crystal; space group; method; remark; result; measured
SnSi₇; Pm; SCAN; -; theoretical minimum direct band gap 0.448 eV; -
Pd; -; PBEsol; -; V/N 14.6 Å^3/atom; volume 14.75 Å³/atom (diffraction)
Hf₃SnO₈; P4̄m2; PBEsol; -; V/N 11.0 Å^3/atom; -
Co₄Cu; Cm; SevenNet-0 (machine-learned potential); -; "isotropic shear modulus μ (Hill approximation) 48.81 GPa; VRH-averaged elastic modulus E 132.6 GPa; ν_VRH 0.358; speed of sound (longitudinal, polycrystalline) 4.977 km/s; S-wave velocity of the polycrystalline material 2.339 km/s; Debye temperature (elastic) 351.0 K"; -
WTi3O8; C2/m; LDA; doubtful; ΔHf -3.23 eV atom⁻¹; -
Ni3In2S2; R-3m; LDA; -; ΔHf -0.54 eV atom⁻¹; -
Ga4Al2P3Sb3; Pmm2; PBE; -; energy relative to the P4̄m2 ordering with 44% unlike pairs -0.123 meV per atom; -
NaCl-type RbBr; -; GW (G₀W₀@PBE); -; theoretical bandgap 6.76 eV; band gap 7.5 eV (at an uncertain temperature)